First-principles data

| Compound | Space group | Case | Method | Remark | Result | experiment |
|---|---|---|---|---|---|---|
| orthorhombic Ge$_{5}$Si$_{3}$ | Pmm2 | uniaxial [100] strain of -0.75% | Tersoff (force field) | - | volume per atom 21.5 Å³/atom | - |
| orthorhombic niobium titanium silicide (NbTi$_{2}$Si$_{6}$) | C222 | - | DFT (PBE) | - | density of states N(E) averaged over approximately E$_{F}$ ± 0.2 eV 0.310 states/eV per atom | - |
| tetragonal WAsO$_{4}$ | I4$_{1}$/a | - | PET-OMat-S (machine-learned potential) | - | volume per atom 11.0 Å³/atom | - |
| orthorhombic titanium tantalum germanide (TiTaGe$_{2}$) | Pmm2 | +2.4% biaxial strain parallel to (001) | DFT (r2SCAN) | - | calculated band gap E$_{g}$ 0.00 eV | - |
| cubic Rb$_{3}$CsCl$_{3}$I | Pm$\bar{3}$m | - | HSE06@PBE | - | calculated E$_{g}$^dir 5.383 eV | - |
| Fe4Sn2O9F2 | C2/m | - | PBE+U | - | maximum local spin moment 4.250 μ_B | - |
| rhombohedral lanthanum iron oxide (LaFeO$_{3}$) | R$\bar{3}$c | spins antiparallel between neighbouring (0001) planes | DFT (PBEsol) | - | maximum local spin moment 3.653 μ_B | LaFeO3 (orthorhombic perovskite, Pnma): ordered moment 3.9 μB (for Fe) |
| tetragonal intermetallic V$_{2}$MnFe | P4/mmm | - | SevenNet-l3i5 (machine-learned potential) | without LO-TO splitting | top zone-centre optical mode 283 cm⁻¹ | - |
| zinc blende ZnS | F$\bar{4}$3m | - | DFT (PBE) | - | energy relative to the P63mc phase -1.44 meV per atom | - |
| rhombohedral MgCN$_{2}$ | R$\bar{3}$m | - | DFT (PBEsol) | - | calculated E$_{g}$^dir 4.500 eV | - |
| LiLaIn6 | P4/mmm | +3% uniaxial strain along [110] | DFT (r2SCAN) | - | density of states N(E) averaged over approximately E$_{F}$ ± 0.2 eV 0.465 states/eV per atom | - |
| cubic Ga$_{4}$AsN$_{3}$ | P$\bar{4}$3m | - | PET-OMAD-S (machine-learned potential) | - | VRH shear modulus G 68.04 GPa; Young's modulus (Voigt–Reuss–Hill average) 174.3 GPa; single-crystal elastic constant C11 193.8 GPa; single-crystal elastic constant C12 102.1 GPa; single-crystal elastic constant C44 88.62 GPa | - |